[RPBE] HfWO₅ (Pmn2₁), uniaxial strain ε = -1.5% along [100]: cell volume per atom = 14.8 A^3/atom
[PBEsol] InGa3Sb3As (P3m1): ΔHf = -0.10 eV atom⁻¹
[PBE] carborundum (P3m1): static dielectric constant = 10.1 [measured: SiC (6H, P63mc): static permittivity = 10 (300 K)]
[PBE] Fe₄CoGeC₂ (I4/mcm): calculated E_CBM − E_VBM over the mesh k-points only (may exceed the true Eg, taken as 0 if below 0.1 eV) = 0.00 eV
[GW (G0W0 from PBEsol)] silicon(IV) selenide (P3₁21): calculated electronic band gap = 2.26 eV [measured: SiSe2 (phase not stated): band gap = 2.4 eV]
[MACE-MPA-0 (machine-learned potential)] RuCo3Si4 (R3), +3% biaxial strain in the (10-10) plane: total energy per atom referenced to zero strain = 25.11 meV atom⁻¹, mean biaxial stress (tension positive) = 11.02 GPa
[PBE] SrFeO₂ (P4/mmm), FM spin arrangement: mean density of states in a window of roughly ±0.4 eV centred on EF = 0.461 states/eV per atom, spin polarisation near the Fermi level = -66.53 %, maximum local spin moment = 2.727 μ_B [measured: SrFeO2 (P4/mmm): ordered moment = 3.6 μB (for Fe, at 10 K, by neutron diffraction, on a powder)]
[HSE06] SiSn (P6₃mc): calculated electronic band gap = 0.66 eV
[AM05] CsLiWO4 (F-43m): calculated smallest direct gap = 4.765 eV
[PBE] ZrPt₃Se₈ (P2/m), P = 6 GPa: mean density of states in a window of roughly ±0.4 eV centred on EF = 0.293 states/eV per atom
[rSCAN] CaMnN₂ (P6₃/mmc), biaxial ε∥ = +1.5%, (112̄0) plane: maximum local spin moment = 3.068 μ_B
[BLYP] LiAuSb (P4/nmm): cell volume per atom = 24.7 A^3/atom
[PBEsol] sarcopside-type Ni₃P₂O₈ (remark: doubtful): conduction-band effective mass = 5.45 m_e
[vdW-DF-C09] Sr₂RuSnO₆ (I4/m), uniaxial [100] strain of +2.4%, laterally clamped (remark: not the ground state): magnetic moment = 0.20 μ_B/atom
[PBEsol+D3(BJ)] InAlN₂ (I4̄2d), biaxial ε∥ = +3.6%, (001) plane: total energy per atom referenced to zero strain = 17.53 meV atom⁻¹, mean biaxial stress (tension positive) = 6.035 GPa
[LDA] rock salt scandium monoarsenide, biaxial ε∥ = +1%, (001) plane: cell volume per atom = 19.5 A^3/atom [measured: unstrained ScAs (Fm-3m): volume = 20.39 Å³/atom (diffraction)]
[PET-OMat-S (machine-learned potential)] PbHgS₂ (P3m1): cell volume per atom = 31.4 A^3/atom
[AM05] MnSe (F-43m), spins alternating (111) planes: calculated electronic band gap = 0.51 eV [measured: MnSe (F-43m): band gap = 3.4 eV (film)]
[PBE] barium yttrium tantalate (P4/mmm), uniaxial strain ε = -2% along [110]: conduction-band effective mass = 0.59 m_e
[PBEsol] Lu₂AlAs₃ (P6̄m2): cell volume per atom = 21.4 A^3/atom
[PBEsol] IrMoO₅ (Amm2), biaxial ε∥ = -1.2%, (001) plane: mean density of states in a window of roughly ±0.2 eV centred on EF = 0.259 states/eV per atom, total energy per atom referenced to zero strain = 7.402 meV atom⁻¹, mean biaxial stress (tension positive) = -7.398 GPa
[PBE+D3(BJ)] copper monoxide (P6₃/mmc), biaxial ε∥ = +3%, (0001) plane: total energy per atom referenced to zero strain = 28.38 meV atom⁻¹, mean biaxial stress (tension positive) = 10.76 GPa
[rVV10] Ti2PdZn (P4/mmm): cell volume per atom = 15.9 A^3/atom
[PBEsol] AlB2-type vanadium diboride (P6/mmm): cell volume per atom = 7.7 A^3/atom [measured: volume = 7.82 Å³/atom (diffraction)]